We ran r²SCAN on CaWO4 (I41/a) and found that its volume is 13.0 Å³ per atom. Experimentally, CaWO4 (I41/a) has a volume of 13.03 Å³/atom (diffraction).

When BaAu2 (P6/mmm) is calculated with MACE-MPA-0 (machine-learned potential), the formation energy is -0.74 eV per atom.

We ran HSE06 on GaAl₃N₃Sb (Cm, no. 8) and found that its lowest optical phonon at the zone centre (negative if imaginary) is -88.35 cm⁻¹.

When rock-salt potassium fluoride is calculated with PBEsol+D3(BJ), the volume is 17.8 Å³ per atom. Experimentally, it has a volume of 19.11 Å³/atom (diffraction).

We ran HISS+SOC on Pb₆CdSTe₆ (R3m, no. 160) (remark: doubtful: this method may have relaxed the cell to another structure than the given one) and found that its theoretical smallest direct gap is 0.830 eV.

We ran HSE06 on InGa₃P₄ (Amm2, no. 38) and found that its theoretical band gap is 1.98 eV.

We ran r²SCAN on Rb2SrPb2Se4 (C2/m) and found that its theoretical smallest direct gap is 1.396 eV.

When Cu₂ZrBi₂ (P3̄m1, no. 164) is calculated with PET-OMAD-S (machine-learned potential), the elastic constant C44 is 8.32 GPa, the Poisson's ratio (Hill average) is 0.309, the longitudinal speed of sound in a polycrystal is 2.654 km/s, the transverse speed of sound in a polycrystal is 1.395 km/s and the elastic Debye temperature is 164.3 K.

When CaGaAlS4 (P4/nbm) (on the lattice of SrGaAlS4) is calculated with CAM-B3LYP (remark: without LO-TO splitting), the highest zone-center phonon frequency is 500 cm⁻¹.

We ran r2SCAN+rVV10 on PbSiO₄ (P2/c, no. 13) and found that its formation energy is -1.93 eV per atom.

When BaBi₂S₄ (R3̄m, no. 166) is calculated with B3LYP, the theoretical smallest direct gap is 2.137 eV.

We ran PBEsol+SOC on Fe₃N₂ (I4/mmm, no. 139) (+1.5% strain applied along the [100] axis) (remark: not the ground state) and found that its net magnetic moment is 0.00 μB per atom.

We ran HSE06 on SnAlSe (P4/nmm, no. 129) and found that its lowest optical phonon at the zone centre (negative if imaginary) is -86.58 cm⁻¹.

We ran r²SCAN on Hg₂Cd₂S₃Se (P3m1, no. 156) and found that its formation energy is -0.51 eV per atom.

We ran GW (G0W0 from r2SCAN) on BeCd₂Se₃ (P3m1, no. 156) and found that its theoretical band gap is 1.97 eV.

We ran r2SCAN+rVV10 on NaAlVO4 (I-4) and found that its largest spin moment on one atom is 0.919 μB.

When M'-YTaO4 (P2/c) (+2% biaxial strain in the (100) plane) is calculated with optB88-vdW, the theoretical band gap is 4.09 eV. In experiments on unstrained YTaO4 (P2/c), the band gap is 5.1 eV (powder, absorption edge and luminescence excitation).

We ran GGA-PBEsol on Au₃In₂GaO₆ (C2/m, no. 12) and found that its lowest optical phonon at the zone centre (negative if imaginary) is 49.40 cm⁻¹.

When zircon-type ScPO4 (I41/amd) is calculated with SCAN+rVV10, the volume is 10.4 Å³ per atom. Experimentally, ScPO4 (I41/amd) has a volume of 10.50 Å³/atom (diffraction).

When RbAgSe (P6₃/mmc, no. 194) is calculated with r2SCAN0, the theoretical smallest direct gap is 1.963 eV.

When Mg₂Ir₃Sb (P3̄m1, no. 164) is calculated with HSE06, the density of states within about 0.2 eV of the Fermi level is 0.229 states/eV per atom, the shear modulus (Hill average) is 92.51 GPa, the Young's modulus (Hill average) is 239.2 GPa, the elastic constant C11 is 331.8 GPa, the elastic constant C12 is 128.5 GPa and the elastic constant C13 is 114.7 GPa.

We ran rev-vdW-DF2 on Zr₂ZnIn (P4/mmm, no. 123) and found that its volume is 20.1 Å³ per atom.

When Cd₆SeS₃Te₂ (C2, no. 5) is calculated with HSE06, the density is 5.253 g/cm³, the mean distance to the nearest neighbour is 2.620 Å, the lattice constant a is 6.170 Å, the lattice constant b is 18.35 Å, the lattice constant c is 6.169 Å and the β of the conventional cell is 90.00 °.

We ran MACE-MPA-0 (machine-learned potential) on ScInAl₂O₆ (P3̄m1, no. 164) (at p = 4 GPa) and found that its volume is 10.7 Å³ per atom.